Calculations on Ca3 O6 U1 (R-3) with TASK yield a calculated TASK lowest direct band gap minus fundamental band gap of 0.00 eV.
With DFT-r2SCAN, we obtain for Li1 Mn1 O4 V1 (Cmcm) a shear modulus μ of 49 GPa and a Young's modulus of 126 GPa.
Calculations on GdCoAl5 (Cmcm) with r²SCAN+rVV10 yield a shear modulus μ of 24 GPa and a Young's modulus of 65 GPa.
Calculations on a neutral V_O center in ilmenite-type LiNbO3 (R-3) (at the O-rich extreme) with DFT-r2SCAN yield an E_form of 5.82 eV.
Calculations on Ge1 Mg16 O48 Sn15 (R3) with r²SCANh yield a calculated bandgap of 4.52 eV.
Calculations on a H_i center in ordered Zr0.75Ti0.25N (R-3m) with DFT-r2SCAN yield a H binding energy (one added atom) of -1.51 eV, a volume change on inserting one H atom of 2.9 Å3 and a difference in total cell magnetic moment (with minus without one interstitial H atom) of 0.00 μB.
Calculations on B1 C7 Zr8 (Fm-3m) with DFT-r2SCAN yield a formation energy from the elements of -0.92 eV/atom.
Calculations on Al1 Ga3 Mn3 Ni9 (Pm-3m) with DFT-r2SCAN yield a V/N of 11.8 A^3/atom.
Calculations on a Cu_i center in Ho1 O9 Ta3 (P21/m) with the study of a defect in HSE06 (with r²SCAN's lattice and size correction) (remark: 4f levels left out) yield a HSE06 donor charge transition level below the conduction band minimum of 0.02 eV and a HSE06 ionization energy of the deepest defect level, measured from the nearer band edge of 2.18 eV.
Calculations on La2 O7 Sn2 (Fd-3m) with r²SCAN+rVV10 yield a V/N of 13.9 A^3/atom.
With DFT-r2SCAN, we obtain for Ba1 Cs2 Nb2 O7 (C2/m) a net spin moment of 0.00 Bohr magnetons per atom.
With HSE06+D3, we obtain for schmitterite (UTeO5) a formation energy from the elements of -2.31 eV/atom. In the lab, UTeO5 (Pbcm) shows a formation enthalpy of -1605 kJ/mol (298.15 K, National Bureau of Standards evaluation of thermochemical measurements).
Calculations on Mg2Ni3P (R-3m) with r²SCAN+rVV10 yield a bulk elastic modulus of 147 GPa.
With DFT-r2SCAN, we obtain for Co4 Mn1 Nb1 (F-43m) an elongation of the equilibrium crystal shape of 1, a flatness of the Wulff polyhedron of 1, a dominant facet family's share of the equilibrium crystal shape (ECS) area of 42 %, a mean specific surface energy of the Wulff polyhedron of 2.629 J/m², a formation energy of a 5 nm nanoparticle of 0.115 eV/atom and a sphericity of the equilibrium crystal shape of 0.99.
With r²SCAN+rVV10, we obtain for the (1 1 1) face of O1 Sc4 Zr1 (C2/c) a surface energy γ of 1.61 J/m².
Calculations on F6 Sn1 Zr1 (P2/c) with r²SCAN+rVV10 yield a net spin moment of 0.00 Bohr magnetons per atom.